{"compound": "ordered Ge0.25Si0.75", "space_group": "P3m1, no. 156", "method": "PBEsol", "polycrystalline shear modulus in the Voigt-Reuss-Hill approximation [GPa]": 58.77, "Hill-averaged Young's modulus [GPa]": 144.1, "c11 [GPa]": 176.7, "c12 [GPa]": 49.66, "c13 [GPa]": 33.90, "c33 [GPa]": 201.1}
{"compound": "Hf4Zr3TiS16", "space_group": "P-3m1, no. 164", "method": "MACE-MPA-0+D3(BJ) (machine-learned potential)", "bulk modulus B0 [GPa]": 44}
{"compound": "Ga2SeS", "space_group": "P-3m1", "method": "PBE+D3(BJ)", "lattice parameter a [Å]": 3.681, "cell parameter along the c axis [Å]": 15.66, "calculated density [g/cc]": 4.527, "average nearest-neighbor distance [Å]": 2.408, "mean interlayer d-spacing [Å]": 7.831}
{"compound": "MgAg3", "space_group": "I4/mmm, no. 139", "system": "(100)-oriented surface, 10.2 Å film", "method": "revPBE+D3(BJ)", "E_vac − EF [eV]": 3.84}
{"compound": "CdTeMoO6", "space_group": "P-42_1m, no. 113", "method": "PBE+D3(BJ)", "conduction-band effective mass [m0]": 1.61}
{"compound": "TiMoS2Se2", "space_group": "P3m1, no. 156", "method": "LDA", "electronic density of states near the Fermi level (within about 0.4 eV) [states/eV per atom]": 0.292}
{"compound": "BiCrS2Br2", "space_group": "Pmm2, no. 25", "system": "two-dimensional structure, 1 layer", "method": "vdW-DF2", "total magnetic moment per atom [Bohr magnetons per atom]": 0.50}
{"compound": "PtSb", "system": "(10-10) thin film, about 11 Å thick", "method": "r2SCAN", "E_vac − EF [eV]": 4.63}
{"compound": "Sc4AlN5", "space_group": "C2/m", "method": "SevenNet-0 (machine-learned potential)", "volume [Å^3/atom]": 10.9}
{"compound": "Sn2SiGe3N8", "space_group": "Pm, no. 6", "method": "revPBE", "remark": "doubtful: it includes the strain energy of another functional's geometry", "ΔH_mix relative to Sn3Ge3N8 (P-6) and Si3Ge3N8 (P-6) [meV atom⁻¹]": 50.15}
{"compound": "B2 CoAl", "space_group": "Pm-3m, no. 221", "method": "EAM (force field)", "volume [Å^3/atom]": 10.9}
{"compound": "Y2ScAlN4", "space_group": "R-3m, no. 166", "system": "substitutional C on the N site (next to 3 Al and 3 Y), 1 in 16", "method": "r2SCAN", "M_tot per cell [μ_B]": 1, "maximum local spin moment [μ_B]": 0.423}
{"compound": "NiAs-type NiTe", "space_group": "P63/mmc", "system": "(11-20) surface, 4.0 Å film", "method": "PBEsol", "remark": "doubtful", "electronic density of states near the Fermi level (within about 0.4 eV) [states/eV per atom]": 1.050}
{"compound": "hcp Cu", "space_group": "P6_3/mmc, no. 194", "system": "(0001)-oriented surface, 4.2 Å film", "method": "PBEsol", "γ_surf [J m-2]": 1.60, "measured": "Cu (Fm-3m): mean surface energy = 1.67 J/m² (solid-vapour, used for boundary data at 1065 C)"}
{"compound": "ordered In0.2Ga0.8As", "space_group": "Imm2, no. 44", "system": "(100)-oriented surface, 6.2 Å film", "method": "PBE", "conduction band minimum below the vacuum level [eV]": 4.58}
{"compound": "TiSi2O6", "space_group": "C222, no. 21", "method": "PBE", "lattice parameter a [Å]": 5.179, "lattice constant b [Å]": 9.493, "cell parameter along the c axis [Å]": 5.855}
{"compound": "CdAs", "system": "(010) thin film, about 8 Å thick", "method": "PBEsol", "conduction band minimum below the vacuum level [eV]": 3.97}
{"compound": "ScCu3In2O6", "space_group": "C2/m, no. 12", "system": "(010)-oriented surface, 14.8 Å film", "method": "PBEsol", "average nearest-neighbor distance [Å]": 1.890, "distance between the top and bottom atomic planes of the slab [Å]": 12.98, "minimum nearest-neighbour distance [Å]": 1.796}
{"compound": "Sn3Ge3Se3Te2S", "space_group": "Amm2", "method": "PBEsol", "ΔEf [eV per atom]": -0.25}
{"compound": "B27-TiB", "method": "LDA", "electronic density of states near the Fermi level (within about 0.2 eV) [states/eV per atom]": 0.502}
{"compound": "As2Se3", "space_group": "C2/m", "system": "sheet, 2 layers", "method": "revPBE+D3(BJ)", "conduction-band effective mass [m0]": 0.13}
{"compound": "Na3SbS4", "space_group": "I-43m", "system": "(001) surface, 14.2 Å film", "method": "PBEsol", "γ_surf [J m-2]": 0.26}
{"compound": "YNbO4", "space_group": "P2/c, no. 13", "system": "(001)-oriented surface, 10.5 Å film", "method": "HSE06@PBE", "computed VBM–CBM gap [eV]": 5.53, "measured": "bulk YNbO4 (monoclinic fergusonite, C2/c): band gap = 4.55 eV (powder, UV-vis diffuse reflectance)"}
{"compound": "rock-salt PbSe", "system": "neutral Pb vacancy, 32-atom cell", "method": "HSE06", "computed maximum gap around the Fermi energy [eV]": 0.818, "computed occupied-unoccupied gap [eV]": 0.000, "M_tot per cell [μ_B]": 2, "maximum local spin moment [μ_B]": 0.083, "measured": "undoped PbSe (rocksalt, Fm-3m): band gap = 0.26 eV (direct)"}
{"compound": "WVO4", "space_group": "Cmmm, no. 65", "system": "(010)-oriented surface, 13.7 Å film", "method": "PET-OMat-S (machine-learned potential)", "γ_surf [J m-2]": 0.83}
{"compound": "beta-InSe", "system": "two-dimensional structure, 3 layers", "method": "PBEsol+D3", "cleavage energy [J m-2]": 0.40}
{"compound": "Sc2GaAlO6", "space_group": "Cm, no. 8", "system": "substitutional Cl on the O site (next to 1 Al, 1 Ga and 2 Sc), 1 in 24", "method": "r2SCAN+D3(BJ)-ATM", "M_tot per cell [μ_B]": 1, "maximum local spin moment [μ_B]": 0.203}
{"compound": "Sn2SiGe3", "space_group": "P3m1, no. 156", "system": "neutral Sn-on-Si antisite defect, 24-atom cell", "method": "PBEsol", "electronic density of states near the Fermi level (within about 0.4 eV) [states/eV per atom]": 0.084}
{"compound": "hcp Cd", "system": "(0001)-oriented surface, 10.6 Å film", "method": "PBEsol", "average nearest-neighbor distance [Å]": 2.992, "distance between the top and bottom atomic planes of the slab [Å]": 7.934, "minimum nearest-neighbour distance [Å]": 2.992}
{"compound": "Hg4S2SeTe", "space_group": "Cm, no. 8", "system": "(010)-oriented surface, 8.6 Å film", "method": "PBEsol", "average nearest-neighbor distance [Å]": 2.540, "distance between the top and bottom atomic planes of the slab [Å]": 7.476, "minimum nearest-neighbour distance [Å]": 2.475}
{"compound": "ordered Si0.5Ge0.5", "space_group": "Pmma, no. 51", "system": "(001)-oriented surface, 22.4 Å film, hydrogen-capped", "method": "PBE", "ionization energy [eV]": 4.55}
{"compound": "Mg2GaAl3O8", "space_group": "P1", "system": "neutral Ga-on-Al antisite (site 2 of 3), 28-atom cell, from the pure elements", "method": "PBEsol+D3", "remark": "doubtful: it includes the strain energy of another functional's geometry", "defect formation energy [eV]": 3.48}